Simulation summary

Formula & Symmetry & Case & Method & Remark & Result & measured \\
\hline
NiPdIn2 & Pmm2 & +1% biaxial strain in the (001) plane & r2SCAN meta-GGA & - & a 3.246 Å; lattice constant b 4.563 Å; lattice constant c 13.35 Å; volumetric mass density 9.942 g cm⁻³; average nearest-neighbor distance ⟨d$_{NN}$⟩ 2.726 Å; distance from nickel to the closest atom in its first coordination shell 2.661 Å & - \\
L12 Pt$_{3}$Sn & #221 & - & r2SCAN meta-GGA & - & a 4.025 Å; volumetric mass density 17.92 g cm⁻³; average nearest-neighbor distance ⟨d$_{NN}$⟩ 2.846 Å; distance from platinum to the closest atom in its first coordination shell 2.846 Å; largest Pt–ligand distance in the first coordination shell 2.846 Å & a = 3.998 Å (Cu3Au type (L1_2), from Sn-rich two-phase alloys, X-ray diffraction) \\
Al$_{12}$Mn & #204 & +0.75% uniaxial strain along [111] & r2SCAN meta-GGA & - & a 7.418 Å; volumetric mass density 3.081 g cm⁻³; average nearest-neighbor distance ⟨d$_{NN}$⟩ 2.644 Å; distance from aluminum to the closest atom in its first coordination shell 2.637 Å; largest Al–ligand distance in the first coordination shell 2.902 Å; average strain perpendicular to the loading direction -0.131 % & unstrained Al12Mn (1/0 cubic approximant, Im-3): a = 7.5 Å \\
M-fergusonite LuNbO$_{4}$ & - & +1.5% biaxial strain in the (001) plane & GGA-PBEsol & - & a 7.045 Å; lattice constant b 10.94 Å; lattice constant c 5.031 Å; volumetric mass density 7.752 g cm⁻³; average nearest-neighbor distance ⟨d$_{NN}$⟩ 1.935 Å; distance from lutetium to the closest atom in its first coordination shell 2.271 Å & LuNbO4 (C2/c): a = 6.981, b = 10.827, c = 5.041 Å (single crystal, single-crystal X-ray diffraction, on the paper's own axes) \\
CoGeMn$_{2}$ & #123 & +1.5% biaxial strain in the (001) plane & GGA-PBEsol & - & a 3.629 Å; lattice constant c 3.562 Å; volumetric mass density 8.544 g cm⁻³; average nearest-neighbor distance ⟨d$_{NN}$⟩ 2.543 Å; distance from cobalt to the closest atom in its first coordination shell 2.543 Å; largest Co–ligand distance in the first coordination shell 2.566 Å & - \\
AlCo$_{3}$CuTa & #160 & - & GGA-PBEsol & - & a 4.726 Å; lattice constant c 11.31 Å; volumetric mass density 10.21 g cm⁻³; average nearest-neighbor distance ⟨d$_{NN}$⟩ 2.448 Å & - \\
Fe$_{6}$Ni$_{7}$Pt & #123 & at 1.5 GPa & r2SCAN meta-GGA & - & a 2.544 Å; lattice constant c 24.73 Å; volumetric mass density 9.764 g cm⁻³; average nearest-neighbor distance ⟨d$_{NN}$⟩ 2.503 Å & - \\
RhCo3Ni2 & Amm2 & -1.2% biaxial strain in the (001) plane & GGA-PBEsol & - & a 3.989 Å; lattice constant b 7.456 Å; lattice constant c 4.390 Å; volumetric mass density 10.10 g cm⁻³; average nearest-neighbor distance ⟨d$_{NN}$⟩ 2.452 Å; distance from nickel to the closest atom in its first coordination shell 2.443 Å & - \\
Ag$_{2}$As$_{2}$CaLi$_{2}$ & #166 & +1.5% uniaxial strain along [0001] & r2SCAN meta-GGA & - & a 4.440 Å; lattice constant c 23.41 Å; volumetric mass density 5.228 g cm⁻³; average nearest-neighbor distance ⟨d$_{NN}$⟩ 2.697 Å; distance from silver to the closest atom in its first coordination shell 2.594 Å; largest Ag–ligand distance in the first coordination shell 2.741 Å & - \\
MnCu14Sn & P4/mmm & - & r2SCAN meta-GGA & - & a 5.225 Å; lattice constant c 7.220 Å; volumetric mass density 8.957 g cm⁻³; average nearest-neighbor distance ⟨d$_{NN}$⟩ 2.531 Å & - \\
InMg$_{2}$O$_{6}$Sb & #146 & -1% uniaxial strain along [0001] & HSE06 hybrid DFT & - & a 5.255 Å; lattice constant c 13.96 Å; volumetric mass density 5.691 g cm⁻³; average nearest-neighbor distance ⟨d$_{NN}$⟩ 2.010 Å; distance from indium to the closest atom in its first coordination shell 2.098 Å; largest In–ligand distance in the first coordination shell 2.258 Å & unstrained InMg2O6Sb (rhombohedral Mg3TeO6 type, R-3): density = 5.43 g/cm³ (X-ray density) \\
AlB2-type B$_{2}$Cr & #191 & -1.5% biaxial strain in the (0001) plane & GGA-PBEsol & - & a 2.912 Å; lattice constant c 2.990 Å; volumetric mass density 5.568 g cm⁻³; average nearest-neighbor distance ⟨d$_{NN}$⟩ 1.871 Å; distance from boron to the closest atom in its first coordination shell 1.681 Å; largest B–ligand distance in the first coordination shell 1.681 Å & unstrained B2Cr (P6/mmm): density = 5.22 g/cm³ (pycnometry); unstrained B2Cr (hexagonal, P6/mmm): a = 2.969 Å \\
Fe$_{3}$RuTi$_{4}$ & #139 & -2.25% biaxial strain in the (001) plane & r2SCAN meta-GGA & - & a 4.115 Å; lattice constant c 24.11 Å; volumetric mass density 7.484 g cm⁻³; average nearest-neighbor distance ⟨d$_{NN}$⟩ 2.540 Å; distance from iron to the closest atom in its first coordination shell 2.529 Å; largest Fe–ligand distance in the first coordination shell 2.568 Å & - \\
Pu & P63/m & - & GGA-PBEsol & doubtful & a 5.958 Å; lattice constant c 4.962 Å; volumetric mass density 21.25 g cm⁻³; average nearest-neighbor distance ⟨d$_{NN}$⟩ 2.390 Å & Pu (alpha, P21/m): density = 19.8 g/cm³ (298 K) \\
C$_{3}$MoTaTi & #156 & at 4 GPa & r2SCAN meta-GGA & - & a 3.092 Å; lattice constant c 7.561 Å; volumetric mass density 9.569 g cm⁻³; average nearest-neighbor distance ⟨d$_{NN}$⟩ 2.178 Å; distance from titanium to the closest atom in its first coordination shell 2.154 Å; largest Ti–ligand distance in the first coordination shell 2.192 Å & - \\
Cd$_{2}$P$_{3}$PbSbSn & #1 & - & r2SCAN meta-GGA & - & a 6.097 Å; lattice constant b 6.160 Å; lattice constant c 7.418 Å; volumetric mass density 5.591 g cm⁻³; average nearest-neighbor distance ⟨d$_{NN}$⟩ 2.591 Å & - \\
Ta2O5 & C2/m & - & HSE06 hybrid DFT & - & a 8.614 Å; lattice constant b 6.675 Å; lattice constant c 5.888 Å; volumetric mass density 5.809 g cm⁻³; average nearest-neighbor distance ⟨d$_{NN}$⟩ 1.870 Å; lattice parameter β (conventional cell) 131.7 ° & Ta2O5 (phase not stated): density = 8.2 g/cm³ (given as specific gravity) \\
CoAu7 & I4/mmm & - & GGA-PBEsol & - & a 5.726 Å; lattice constant c 8.001 Å; volumetric mass density 18.20 g cm⁻³; average nearest-neighbor distance ⟨d$_{NN}$⟩ 2.846 Å & - \\
Cd$_{2}$S$_{3}$Se$_{2}$Zn$_{3}$ & #160 & +0.8% uniaxial strain along [0001] & GGA-PBEsol & - & a 3.984 Å; lattice constant c 49.65 Å; volumetric mass density 4.927 g cm⁻³; average nearest-neighbor distance ⟨d$_{NN}$⟩ 2.396 Å; distance from zinc to the closest atom in its first coordination shell 2.315 Å; largest Zn–ligand distance in the first coordination shell 2.448 Å & - \\
Ge$_{2}$TaVZr$_{2}$ & #71 & - & r2SCAN meta-GGA & - & a 3.690 Å; lattice constant b 3.898 Å; lattice constant c 14.75 Å; volumetric mass density 8.758 g cm⁻³; average nearest-neighbor distance ⟨d$_{NN}$⟩ 2.703 Å & - \\
cubic antiperovskite Ca$_{3}$OSi & - & - & r2SCAN meta-GGA & - & a 4.707 Å; volumetric mass density 2.617 g cm⁻³; average nearest-neighbor distance ⟨d$_{NN}$⟩ 2.548 Å & - \\
NiWO4 & P2/c & at 8 GPa & r2SCAN meta-GGA & - & a 4.506 Å; lattice constant b 5.592 Å; lattice constant c 4.865 Å; volumetric mass density 8.304 g cm⁻³; average nearest-neighbor distance ⟨d$_{NN}$⟩ 1.871 Å; distance from nickel to the closest atom in its first coordination shell 2.001 Å & NiWO4 (P2/c): a = 4.6, b = 5.666, c = 4.912 Å (powder X-ray diffraction, on the paper's own axes) \\
GaInNa$_{2}$Te$_{4}$ & #38 & - & HSE06 hybrid DFT & - & a 4.396 Å; lattice constant b 8.807 Å; lattice constant c 14.98 Å; volumetric mass density 4.244 g cm⁻³; average nearest-neighbor distance ⟨d$_{NN}$⟩ 2.780 Å & - \\
PtSi$_{4}$ & #68 & at 7.5 GPa & r2SCAN meta-GGA & - & a 5.438 Å; lattice constant b 9.804 Å; lattice constant c 5.474 Å; volumetric mass density 6.997 g cm⁻³; average nearest-neighbor distance ⟨d$_{NN}$⟩ 2.401 Å; distance from platinum to the closest atom in its first coordination shell 2.459 Å & - \\